Simulation summary

Crystal, Space group, System, Functional, Remark, Result, observed
an isolated pair of neutral Sr and W atoms, -, "lowest electronic state found, relative to the separate atoms", scalar-relativistic Hartree-Fock, "not checked against measurements; lacks spin-orbit coupling, which matters here", E_int at R = 1.8 Å 11.21 eV; E_int at R = 2 Å 6.469 eV; E_int at R = 2.2 Å 3.773 eV; E_int at R = 2.4 Å 2.169 eV; E_int at R = 2.6 Å 1.131 eV; E_int at R = 2.8 Å 0.544 eV, -
"a-InGaZnO₄ (low density, 5.24 g/cc)", -, "Zn atom (neighbours O at 1.84, 1.86, 2.07 and 2.13 Å; nearest metal Zn at 3.13 Å; 2.41 Å from the defect) at interstitial H (charge +1; as a hydroxyl; nearest metals Zn at 2.4 Å, Zn at 2.5 Å, In at 2.7 Å, Ga at 3.5 Å and In at 3.6 Å)", LAK ΔSCF on r2SCAN geometries, "not checked against measurements; a learned potential made the glass; without the cell's charged background, about 0.2 eV higher per unit of positive charge", ΔBE(Zn 2p) relative to the Zn mean in the defect-free film -0.05 eV, -
amorphous HfO2 with 6.7 OH per nm², -, "reaction O-H* + ZrCp(NMe2)3 → O-Zr(C5H5)(NMe2)2* + HNMe2 (ZrCp(NMe2)3 = (cyclopentadienyl)tris(dimethylamido)zirconium), 1.19 nm² cell", optB88-vdW//r2SCAN+rVV10, not checked against measurements; one patch of a glass that a learned potential made, ΔEr for forming the adsorbed products from the non-interacting reactants -1.60 eV; reaction energy between isolated reactants and isolated products -1.12 eV; overall energy change from isolated reactants to isolated products (with annealing of the surface) -1.21 eV; E_des of the gaseous product 0.48 eV, -
LaPd, No. 63, -, r2SCAN meta-GGA, -, lattice parameter along the a axis 3.9721 angstrom; cell length b 11.115 angstrom; c-axis length 4.6434 angstrom, "a = 3.947, b = 11.036, c = 4.663 Å (Guinier powder diffraction, on the paper's own axes)"
amorphous InGaO_x (In/Ga = 1/1), -, "O atom (bonded to 3 In and 1 Ga at 1.84 to 2.37 Å), sample 4, generated by quenching, no defect introduced", r2SCAN meta-GGA, such values missed their lab check; a learned potential made the glass, oxygen-17 quadrupolar coupling C_Q -2.48 MHz; electric-field-gradient (EFG) asymmetry η 0.83, -
O at the Σ19 (116)[1-10] symmetric tilt grain boundary in bcc Mo, -, one solute atom per 0.61 nm², RPBE, the same calculation in r2SCAN missed its lab check, min E_seg vs. interstitial solute in bulk Mo (E_seg < 0: segregation favored) -2.53 eV, -
gas-phase ion-pair formation e⁻ + Me2S2 → SMe⁺ + SMe⁻ + e⁻, -, parent molecule: dimethyl disulfide, PBE0-D3(BJ)//ωB97X-D3(BJ), not checked against measurements, thermochemical threshold at 0 K 10.13 eV, -
single He atom on a pristine freestanding 1H-WSe₂ monolayer, -, in its well within the opening, r2SCAN+rVV10, -, size of the largest atomic moment that opposes the main one (in its PAW sphere) 0.60 μB; size of the largest atomic moment (in its PAW sphere) 0.61 μB, -